Calculated properties

formula & space group & system & functional & atomic volume [Å³ per atom] & expt. \\
\hline
paratellurite (tellurium dioxide) & - & under uniaxial strain of +1% in the [001] direction & TM & 14.4 & unstrained TeO2 (P41212): volume = 14.70 Å³/atom (diffraction) \\
CdS & P42/mnm & - & PET-OMat-S (machine-learned potential) & 27.5 & CdS (F-43m): volume = 24.81 Å³/atom (diffraction) \\
Cd3Be2Se4Te & Imm2 & - & PBEsol & 24.4 & - \\
fcc argon & Fm-3m & - & HSE06+D3 & 42.7 & - \\
Sc5AsS4 & Immm & - & MACE-MPA-0 (machine-learned potential) & 18.2 & - \\
β′-molybdenum trioxide & - & - & PBEsol & 13.6 & volume = 13.18 Å³/atom (diffraction) \\
TaGe & F-43m & - & LDA & 23.5 & - \\
C6H6N2O2Te & P-1 & at 1.5 gigapascals & rVV10 & 10.5 & - \\
SiGe3 & P3m1 & - & GFN1-xTB (tight binding) & 23.6 & - \\
WK4O5 & I4 & (110) plane strained biaxially by +2% & HSE06 & 18.5 & - \\
PtPdSi2 & P4mm & under uniaxial strain of +0.5% in the [100] direction & HSE06 & 14.2 & - \\
AgSr2LiP2 & Pmmn & - & PET-OMat-S (machine-learned potential) & 23.1 & - \\
NbCo6Ti5 & Cmmm & at 8 GPa & SevenNet-0 (machine-learned potential) & 12.9 & - \\
B2PAs & I-42d & under uniaxial strain of +1.6% in the [001] direction & r2SCAN & 12.7 & - \\
AgCuIn & P-6m2 & at 3 GPa & PBEsol & 16.2 & - \\
tantalum disulfide (TaS2) & Fmm2 & Fmm2 symmetry before geometry optimization & r2SCAN+D3(BJ) & 19.7 & TaS2 (P63/mmc): volume = 19.18 Å³/atom (diffraction) \\